Simulation summary

In the lab, PbS (Fm-3m) shows a bulk modulus of 52.9 GPa. Within PET-MAD-S 1.6 (machine-learned potential), galena (PbS) (started as Pmmn) is found to have a bulk modulus K of 56 GPa.
NiIn4 (space group I4/mmm) was studied in PBEsol, where its enthalpy of formation equals 0.0 eV atom⁻¹.
Within r²SCAN, B8 AlAs is found to have a D(E) averaged from about 0.2 eV below to about 0.2 eV above EF of 0.152 states/eV per atom, a ⟨vF⟩ of 7.068 10⁵ m/s and an energy relative to wurtzite of 311.8 meV per atom.
Nb3W4Mo (space group Cmm2) (-2% biaxial strain in the (001) plane) was studied in PBE, where its cell parameter a equals 3.148 Å, its unit-cell parameter b equals 4.455 Å, its unit cell dimension c equals 18.74 Å, its theoretical density equals 14.03 g/cc, its average nearest-neighbour interatomic distance equals 2.727 Å and its shortest W–X distance (X in the first shell) equals 2.727 Å.
Sc2MgTl (space group Fm-3m) was studied in PET-OMat-S (machine-learned potential), where its minimum optical phonon frequency ω_min at the Γ point (imaginary modes negative) equals 124.8 1/cm.
Within r²SCAN, InAlSb2 (space group P3m1) (-0.75% uniaxial strain along [11-20]) is found to have a volume of 32 Å³ per atom.
Within r²SCAN, W5Mo2C7 (space group Cm) (+3.6% uniaxial strain along [001]) is found to have a longest C–neighbour distance in the first coordination sphere of 2.288 Å and an average transverse strain of -0.722 %.
Measurements on Ta2O5 (β, orthorhombic) find a formation enthalpy of -2047.3 kJ/mol. Within optB88-vdW, Ta2O5 (space group Cmmm) is found to have an enthalpy of formation of -3.1 eV atom⁻¹.
Experiment gives GeO2 (rutile, P42/mnm) a band gap of 4.6 eV. ideal β-cristobalite GeO2 was studied in HSE06@PBE, where its theoretical bandgap equals 4.8 eV.
Within SevenNet-0 (machine-learned potential), YGa4N5 (space group R-3m) is found to have a bulk modulus K of 227 GPa.
Within PET-OMat-S (machine-learned potential), CrAlC (space group R-3m) (remark: doubtful: it includes the strain energy of another functional's geometry) is found to have an enthalpy of formation of 0.5 eV atom⁻¹.
Mn2SeTe (space group R3m) (spins alternating (10-10) planes) was studied in PBE, where its highest spin moment of any atom equals 4.025 Bohr magnetons.
Experimentally, unstrained Ca2SiO4 (P21/c) has a volume of 12.37 Å³/atom (diffraction). Within PBEsol, K2NiF4-type Ca2SiO4 (+2% biaxial strain in the (110) plane) is found to have a volume of 11 Å³ per atom.
Within PBE, Na2RuO3 (space group C2/m) is found to have a D(E) averaged from about 0.4 eV below to about 0.4 eV above EF of 0.409 states/eV per atom, a spin polarization ratio near the Fermi energy of -59.31 % and a highest spin moment of any atom of 1.393 Bohr magnetons.
Within PET-OMAD-S+D3(BJ) (machine-learned potential), ZrPtS4 (space group P2/c) is found to have a volume of 19 Å³ per atom.
BeLa3PS4 (space group P-43m) (-1% biaxial strain in the (001) plane) was studied in PBEsol, where its volume equals 25 Å³ per atom.